Simulation summary

Crystal & Symmetry & System & Functional & Remark & Result & observed \\
\hline
Cu2GeSSe2 & Cmc21 & - & sX-LDA & - & computed band-gap energy 1.08 eV & - \\
TiNb2Pb & P42/mmc & - & PET-OMat-S (machine-learned potential) & doubtful: the cell is unstable against strain in DFT & incompressibility 125 GPa & - \\
ordered In0.5Ga0.5BAs2 & Cm & - & r2SCAN-L & - & computed band-gap energy 0.32 eV & - \\
ordered Hf0.75Zr0.25S1.75Se0.25 & P3m1 & - & PET-OMat-S+D3(BJ) (machine-learned potential) & - & min. optical phonon freq. at Γ (imag. as negative) 18.94 cm-1 & - \\
Mo3SSe5 & Cm & -1.5% biaxial strain parallel to (001) & MACE-MPA-0+D3(BJ) (machine-learned potential) & - & mean atomic volume 19.3 Å³/atom & - \\
TaAg8 & I4/mmm & - & DFT (r2SCAN) & - & density 11.00 g/cc; average nearest-neighbor distance 2.848 angstrom; unit cell dimension a 10.46 angstrom; lattice constant c 2.881 angstrom; mean distance between the silver site and the 10 closest atoms 2.860 angstrom & - \\
Fe2Co3Ni4 & C2/m & - & DFT (r2SCAN) & - & mean atomic volume 10.9 Å³/atom & - \\
Ba2AuAg3Ge4 & P-4m2 & - & PET-OMAD-S (machine-learned potential) & - & incompressibility 66 GPa & - \\
V8Cr & I4/mmm & lattice fixed to that of Ti8Cr & BEEF-vdW & - & average DOS within approximately ±0.2 eV of the Fermi level 2.168 states/eV per atom & - \\
Sc2LiCu2 & I4/mmm & - & MACE-MPA-0 (machine-learned potential) & - & incompressibility 55 GPa & - \\
rock salt YN & - & under uniaxial strain of -0.75% in the [001] direction & TM & - & mean atomic volume 14.5 Å³/atom & unstrained YN (Fm-3m): volume 14.65 Å³/atom (diffraction) \\
MgTiRh4Zn2 & P4/mmm & P4/mmm configuration, 100% heteroatomic pairs & r2SCAN+SOC & - & average DOS within approximately ±0.4 eV of the Fermi level 0.387 states/eV per atom & - \\
RuSb4 & C2221 & - & DFT (r2SCAN) & - & mean atomic volume 25.5 Å³/atom & - \\
Pt5Zn3 & Cmmm & - & LAK & doubtful: it includes the strain energy of another functional's geometry & enthalpy of formation -0.49 eV atom⁻¹ & - \\
Mn2PtPdNi2 & P4/mmm & - & PET-OMat-S (machine-learned potential) & - & mean atomic volume 13.5 Å³/atom & - \\
Ga2Al2BAs5 & R3m & - & SevenNet-0 (machine-learned potential) & - & mean atomic volume 21.5 Å³/atom & - \\